{"compound": "CdMnTe2", "space_group": "Cm", "method": "DFT (PBE)", "volume per atom [Å³ per atom]": 33.9}
{"compound": "KInBr2", "space_group": "P-3m1", "method": "DFT (PBE)", "remark": "without LO-TO splitting", "maximum zone-center phonon frequency (no LO-TO splitting) [cm-1]": 122}
{"compound": "Co3NiSi8", "space_group": "Cmmm", "system": "-0.8% biaxial strain in the (001) plane", "method": "DFT (PBEsol)", "unit-cell parameter a [Å]": 7.459, "lattice parameter b [Å]": 10.57, "lattice constant c [Å]": 3.788, "ρ [g/cm^3]": 5.119, "average distance from each atom to its closest neighbor [Å]": 2.283, "smallest first-neighbour distance of nickel [Å]": 2.319}
{"compound": "MgRh", "space_group": "Pm-3m", "system": "on the lattice of MgAg", "method": "DFT (PBE)", "remark": "doubtful", "electronic DOS in a window of about ±0.2 eV centered on the Fermi energy [states/eV per atom]": 0.819}
{"compound": "BaSrZr2O6", "space_group": "Fm-3m", "method": "DFT (PBEsol)", "remark": "doubtful", "mh* (harmonic average over directions) [m_0]": 1.201}
{"compound": "Ba3CdF8", "space_group": "Pm", "method": "SevenNet-l3i5 (machine-learned potential)", "remark": "without LO-TO splitting", "maximum zone-center phonon frequency (no LO-TO splitting) [cm-1]": 343}
{"compound": "Ta2N (ditantalum nitride)", "space_group": "P-31m", "system": "+2.4% uniaxial strain along [0001], other dimensions held", "method": "DFT (PBE)", "average distance from each atom to its closest neighbor [Å]": 2.176, "smallest first-neighbour distance of tantalum [Å]": 2.172, "longest Ta–X distance (X = first-shell neighbor) [Å]": 2.189}
{"compound": "ScInN2", "space_group": "P4/mmm", "system": "+2.25% shear strain between [100] and [001]", "method": "DFT (PBEsol)", "remark": "without LO-TO splitting", "maximum zone-center phonon frequency (no LO-TO splitting) [cm-1]": 508}
{"compound": "BiInSe3", "system": "free-standing 2D crystal", "method": "DFT (r2SCAN)", "remark": "doubtful", "CBM depth below vacuum [eV]": 4.95}
{"compound": "ZrHf3O8", "space_group": "Immm", "method": "LAK", "calculated E_gap [eV]": 4.40}
{"compound": "L12 Ni3Fe", "space_group": "Pm-3m", "system": "at 7.5 GPa", "method": "WC", "electronic DOS in a window of about ±0.2 eV centered on the Fermi energy [states/eV per atom]": 0.694, "mean Fermi speed [10⁵ m/s]": 3.142, "spin polarisation in the vicinity of the Fermi level [%]": -56.42, "maximum spin magnetic moment on a single atom [μB]": 2.857, "expt.": "Ni3Fe (Cu3Au type, Pm-3m) at ambient pressure: ordered moment 2.97 μB (for Fe, ordered, neutron diffraction)"}
{"compound": "CuS (copper(II) sulfide)", "space_group": "P42/mmc", "method": "DFT (PBEsol)", "volume per atom [Å³ per atom]": 17.4, "expt.": "CuS (P63/mmc): volume 16.96 Å³/atom (295 K, diffraction)"}